DFT results

cubic SrVO3 (-1% equibiaxial strain in (110)) was studied in DFT-LDA, where its DOS within ~0.2 eV of E_F equals 0.330 states/eV per atom.
Within DFT-LDA, divanadium nitride in P42/mnm, no. 136 is found to have a DOS within ~0.2 eV of E_F of 0.838 states/eV per atom.
Within GGA-PBEsol, PdPt3O3Te in Pm, no. 6 (remark: doubtful) is found to have a DOS within ~0.2 eV of E_F of 0.301 states/eV per atom.
dicalcium nitride in R-3m, no. 166 (pressure: 4.5 GPa) was studied in GGA-PBE, where its DOS within ~0.2 eV of E_F equals 0.330 states/eV per atom, its Fermi-surface average of v_F equals 4.187 10⁵ m/s, its direction-averaged Drude plasma frequency equals 2.672 eV, its ω_p (basal plane) equals 3.171 eV, its Drude plasma frequency for light polarized along c equals 1.146 eV and its ⟨ρλ⟩ (orientational average) equals 29.19 10⁻¹⁶ Ω m². As measured, Ca2N (R-3m) at ambient pressure has a plasma energy of 2.78 eV (Drude-Lorentz fit to reflectivity).